| Compound | Space group | Functional | Remark | Result | experimental value |
|---|---|---|---|---|---|
| tetragonal Ti<sub>3</sub>P | P4<sub>2</sub>/n, no. 86 | optB88-vdW//rev-vdW-DF2 | not checked against measurements | formation energy per atom (from solid Ti and black phosphorus) -0.9 eV per atom | - |
| CsCl-type RuSi | - | rev-vdW-DF2 in VASP | - | formation energy per atom -0.6 eV per atom | RuSi (phase not stated): formation enthalpy -84.5 kJ/mol (298 K) |
| Mo3B2 | P4/mbm | optB88-vdW//rev-vdW-DF2 | not checked against measurements | formation energy per atom -0.3 eV per atom | - |
| triclinic MoOCl<sub>4</sub> | P-1, no. 2 | rev-vdW-DF2 | not checked against measurements; has imaginary modes | formation energy per atom (from solid Mo and O₂ gas and Cl₂ gas) -1.2 eV per atom | - |
| D023 HfAl<sub>3</sub> | I4/mmm, no. 139 | rev-vdW-DF2 | - | formation energy per atom -0.4 eV per atom | formation enthalpy -148 kJ/mol (powder, 300 K, high-temperature direct drop calorimetry) |
| Ti3Si | P42/n | r2SCAN+rVV10//rev-vdW-DF2 | - | formation energy per atom -0.5 eV per atom | - |
| skutterudite IrP<sub>3</sub> | Im-3, no. 204 | r2SCAN+rVV10//rev-vdW-DF2 | not checked against measurements | formation energy per atom (from solid Ir and black phosphorus) -0.7 eV per atom | - |
| hexagonal ZrB<sub>2</sub> | P6/mmm, no. 191 | PBEsol on rescaled r2SCAN geometries | - | formation energy per atom -1.1 eV per atom | formation enthalpy -323 kJ/mol (298 K) |
| cubic Cu<sub>3</sub>N | - | optB88-vdW//rev-vdW-DF2 | not checked against measurements | formation energy per atom 0.2 eV per atom | formation enthalpy 75 kJ/mol (298 K) |
| tetragonal Nb<sub>4</sub>N<sub>3</sub> | I4/mmm, no. 139 | PBEsol on r2SCAN geometries | - | formation energy per atom -1.2 eV per atom | - |
| orthorhombic CoP | - | RPBE//rev-vdW-DF2 | not checked against measurements | formation energy per atom (from solid Co and black phosphorus) -0.5 eV per atom | - |
| B20 CoSi | - | optB88-vdW//rev-vdW-DF2 in VASP | - | formation energy per atom -0.5 eV per atom | formation enthalpy -24 kcal/mol (FeSi type) |
| monoclinic PtI<sub>3</sub> | C2/c, no. 15 | r2SCAN+rVV10//rev-vdW-DF2 | not checked against measurements | formation energy per atom (from solid Pt and I₂ gas) -0.5 eV per atom | - |
| Sc7Cl10 | C2/m | optB88-vdW//rev-vdW-DF2 | not checked against measurements; has imaginary modes; open d shells are described poorly without a U | formation energy per atom -2.0 eV per atom | - |
| monoclinic RhI<sub>3</sub> | C2/m, no. 12 | RPBE//rev-vdW-DF2 | not checked against measurements | formation energy per atom (from solid Rh and I₂ gas) -0.2 eV per atom | - |
| Ti2CN | I41/amd | r2SCAN+rVV10 on rescaled r2SCAN geometries | - | formation energy per atom -1.6 eV per atom | - |
| ScZn2 | P63/mmc | r2SCAN+rVV10//rev-vdW-DF2 | not checked against measurements; counts from a magnetic state of an element, which rev-vdW-DF2 finds nonmagnetic | formation energy per atom -0.4 eV per atom | - |
| rhombohedral Sc<sub>7</sub>Cl<sub>12</sub> | R-3, no. 148 | optB88-vdW//rev-vdW-DF2 | not checked against measurements; has imaginary modes; open d shells are described poorly without a U | formation energy per atom -2.1 eV per atom | - |
| tetragonal Mo<sub>2</sub>N | I4<sub>1</sub>/amd, no. 141 | RPBE on r2SCAN geometries | - | formation energy per atom -0.1 eV per atom | formation enthalpy -69.61 kJ/mol (powder, 298 K, combustion calorimetry) |
| Sc5Si3 | P63/mcm | rev-vdW-DF2 | - | formation energy per atom -0.8 eV per atom | formation enthalpy -719.1 kJ/mol (solute-solvent drop calorimetry at 1473 K) |
| tetragonal Pt<sub>3</sub>Al | P4/mbm, no. 127 | rev-vdW-DF2 | - | formation energy per atom -0.7 eV per atom | formation enthalpy -280 kJ/mol (quoted from the de Boer 1988 and Pretorius 1991 compilations) |
| monoclinic PdBr<sub>2</sub> | C2/c, no. 15 | rev-vdW-DF2 | not checked against measurements; counts from a falsely ferromagnetic state of an element; has imaginary modes | formation energy per atom (from solid Pd and Br₂ gas) -0.5 eV per atom | - |
| hexagonal Ti<sub>2</sub>P | P-62m, no. 189 | r2SCAN+rVV10//rev-vdW-DF2 | not checked against measurements | formation energy per atom (from solid Ti and black phosphorus) -1.2 eV per atom | - |
| orthorhombic Ni<sub>2</sub>Si | - | optB88-vdW//rev-vdW-DF2 | - | formation energy per atom -0.5 eV per atom | formation enthalpy -33.6 kcal/mol (δ, orthorhombic) |
| orthorhombic Rh<sub>5</sub>Si<sub>3</sub> | Pbam, no. 55 | RPBE//rev-vdW-DF2 | - | formation energy per atom -0.7 eV per atom | - |
| tetragonal Pt<sub>8</sub>Al<sub>21</sub> | I4<sub>1</sub>/a, no. 88 | optB88-vdW//rev-vdW-DF2 | - | formation energy per atom -0.8 eV per atom | formation enthalpy -2088 kJ/mol (quoted from the de Boer and Pretorius compilations) |
| monoclinic V<sub>7</sub>Al<sub>45</sub> | C2/m, no. 12 | r2SCAN+rVV10//rev-vdW-DF2 | - | formation energy per atom -0.2 eV per atom | - |
| monoclinic Zr<sub>7</sub>P<sub>4</sub> | C2/m, no. 12 | rev-vdW-DF2 | not checked against measurements | formation energy per atom (from solid Zr and black phosphorus) -1.2 eV per atom | - |
| CsCl-type IrAl | - | RPBE//rev-vdW-DF2 | - | formation energy per atom -0.9 eV per atom | formation enthalpy -185 kJ/mol, or -0.961 eV per atom (give or take 0.018, by direct synthesis calorimetry) |
| monoclinic Nb<sub>12</sub>O<sub>29</sub> | C2/m, no. 12 | r2SCAN+rVV10//rev-vdW-DF2 | not checked against measurements; has imaginary modes; open d shells are described poorly without a U | formation energy per atom -2.9 eV per atom | - |
| Nb3P | P42/n | RPBE//rev-vdW-DF2 | not checked against measurements | formation energy per atom (from solid Nb and black phosphorus) -0.7 eV per atom | - |
| orthorhombic ZrP<sub>2</sub> | Pnma, no. 62 | RPBE//rev-vdW-DF2 | not checked against measurements | formation energy per atom (from solid Zr and black phosphorus) -1.0 eV per atom | - |